formula, space group, system, functional, remark, calculated E_gap [eV], observed
rock-salt VN, Fm-3m, -, optB88-vdW, -, 0.00, "band gap 0 eV (NaCl type, a metal, no gap)"
Bi₂ZnB₂O₇ (bismuth zinc oxyborate), Pba2, on the r2SCAN structure, G0W0 from r2SCAN, -, 4.34, Bi2ZnB2O7 (phase not stated): band gap 3.03 eV
Y-124 (Y124), -, -, HSE06, -, 1.09, -
KIn(TeO₃)₂, Pnma, on the r2SCAN structure, "G0W0 from r2SCAN, plus r2SCAN's shift by spin-orbit coupling", -, 5.02, -
rock-salt cesium fluoride, Fm3̄m, -, PBE0, -, 7.91, band gap 9.8 eV (NaCl structure)
ferroelectric LiTaO3, R3c, -, HSEsol, -, 5.41, "band gap 4.53 eV (powder, diffuse reflectance)"
zinc-blende aluminum phosphide, -, -, HSE06, -, 2.29, band gap 2.45 eV (300 K)
dimorphite (As4S3), Pnma, -, PBE0, it relaxed far from the starting structure, 3.98, -
BaZnOS (barium zinc oxysulfide), Cmcm, on the r2SCAN structure, G0W0 from PBE, -, 3.80, "band gap 3.9 eV (powder, diffuse reflectance)"
chromite (FeCr₂O₄), -, -, B3LYP, -, 3.14, "FeCr2O4 (Fddd): band gap 2.5 eV (single crystal, 10 K, optical conductivity onset from reflectivity)"
Nd4InSbS9, P43212, on the r2SCAN structure, G0W0 from r2SCAN, 4f levels left out, 3.55, Nd4InSbS9 (tetragonal): band gap 2.12 eV
celestine (strontium sulfate), -, -, PBE0, -, 8.80, -
ZrW2O8, P213, -, PBE0, -, 6.03, band gap 4.0 eV
α-cesium chloride, Pm3̄m, on the r2SCAN+rVV10 structure, PBE0, -, 7.40, "band gap 8.4 eV (approximate, exciton absorption not clearly separated, optical absorption)"
KSb₅S₈, Pc, on the r2SCAN+rVV10 structure, an optimally tuned hybrid with r2SCAN's spin-orbit coupling, -, 2.23, optical gap 1.82 eV (crystalline)
Rb(H₂SeO₃)(HSeO₃), P2₁2₁2₁, -, r2SCAN+rVV10, -, 4.55, "optical gap 4.84 eV (single crystal, 293 K, optical absorption edge)"